Calculated properties

T′-lanthanum cuprate (#139), under biaxial strain of -1.5% in the (100) plane / DFT (LDA) / volume 14 Å³ per atom [observed: unstrained La2CuO4 (Cmce): volume 13.58 Å³/atom (diffraction)]
Ca3Hf2ZrO9 (Cmmm) / DFT (PBEsol) / volume 14 Å³ per atom
Ba3SrZn4O8 (Pm) / rigid-ion Morse (force field) / volume 15 Å³ per atom
CaMg₂S₃ (#71) / MACE-MPA-0 (machine-learned potential) / volume 20 Å³ per atom